First-principles data

1. silica (P6_322, #182), substitutional magnesium on the silicon site, 8.33% Mg: HSE06 calculated largest gap near EF 5.741 eV, calculated occupied-unoccupied gap 0.755 eV, net spin magnetization integrated over the cell 2 μB, largest single-site spin moment (m_max) 0.440 μB [observed: SiO2 (P3221): optical gap = 8.5 eV (the onset of absorption, not the exciton's peak, at 80 K, by optical absorption, on a single crystal)]